Computed values

We ran rVV10 on VPd3 (space group P63/mmc, hexagonal) and found that its elastic constant C13 is 117.6 GPa, its elastic constant C33 is 309.2 GPa, its elastic constant C44 is 41.62 GPa, its maximum local spin moment is 1.064 μB, its MAE (positive for easy axis) is -0.083 meV per atom and its MAE per unit volume (positive for easy-axis anisotropy) is -0.884 MJ/m³.
When Cr2NiSn3 (space group Cmmm, orthorhombic) is calculated with PBEsol (remark: without LO-TO splitting), the highest Γ-point phonon frequency is 280 cm-1.
We ran PBEsol+SOC on Ti3CoPt2Si3 (space group P3m1, trigonal) ((0001) in-plane biaxial strain of +2%) and found that its density of electronic states g(E) within roughly 0.2 eV on either side of the Fermi level is 0.649 states/eV per atom.
When Ti5WMn4 (space group P4/mmm) (at 4 GPa) is calculated with r2SCAN, the atomic volume is 13.3 Å^3/atom.
When UPt2 (space group Cmcm, orthorhombic) is calculated with r2SCAN (remark: doubtful: it includes the strain energy of another functional's geometry), the E_form is -0.90 eV per atom.
We ran vdW-DF-cx on C14H8S6 (space group P21/c, monoclinic) (at a pressure of 1 GPa) and found that its calculated band-gap energy is 0.92 eV.
When Nb6AlAu (space group Pm-3) is calculated with r2SCAN, the density of electronic states g(E) within roughly 0.2 eV on either side of the Fermi level is 1.552 states/eV per atom.
When V2AlC (space group R-3m, rhombohedral) is calculated with PBEsol, the atomic volume is 12.0 Å^3/atom.
When ε-TiO ((0001) in-plane biaxial strain of +1.5%) is calculated with PBEsol+DMFT, the max. long-lived d moment (PM state) is 0.053 μB, the max. d-shell μ_inst is 1.477 μB and the quasiparticle mass renormalization is 1.224.
Experimentally, Au5Sn (R32) has a volume of 17.88 Å³/atom (diffraction). We ran PBEsol on Au5Sn (space group R32, rhombohedral) and found that its atomic volume is 17.9 Å^3/atom.
We ran PBEsol on MgCdCu3Sn (space group P63mc) and found that its lowest optical-branch frequency at the BZ center (negative for an imaginary mode) is 51.85 cm-1.
We ran r2SCAN on Mg5MnPt6 (space group Immm, orthorhombic) (remark: not the ground state) and found that its atomic volume is 15.4 Å^3/atom.